DFT results

Within PET-OMat-S (machine-learned potential), ReTa8 (No. 139) is found to have a formation enthalpy of -0.11 eV atom⁻¹.

C5H5N3O (No. 2) was studied in HSE06+D3, where its lattice parameter a equals 5.127 Å, its unit cell dimension b equals 5.680 Å, its c equals 9.849 Å, its volumetric mass density equals 1.529 g/cm3 and its average nearest-neighbour interatomic distance equals 1.144 Å. As measured, C5H5N3O (P-1) has a = 5.126, b = 5.71, c = 9.856 Å (100 K, high-resolution powder X-ray diffraction, on the paper's own axes).